Computed values

[r2SCAN meta-GGA] B₃AsO₆ (C2/c, monoclinic): V/N = 13 Å³ per atom
[r2SCAN meta-GGA] RbReO₃S (P2₁/c, monoclinic): V/N = 22 Å³ per atom [experiment: volume 21.66 Å³/atom (diffraction)]
[r2SCAN+rVV10] Al₂VS₄ (Pnma, orthorhombic): V/N = 18 Å³ per atom
[r2SCAN+rVV10] Sn₃XeO₄₀H₈₈Cl₂₄ (P1̄, triclinic): V/N = 11 Å³ per atom
[r2SCAN meta-GGA] Be4ScTe6 (P-3m1): V/N = 25 Å³ per atom
[DFT (PBEsol)] RhIr4 (I4/m): V/N = 14 Å³ per atom
[r2SCAN meta-GGA] Bi2Sc6N3S2 (P-3m1): V/N = 17 Å³ per atom
[r2SCAN meta-GGA] TaW₇ (Im3̄m, cubic): V/N = 16 Å³ per atom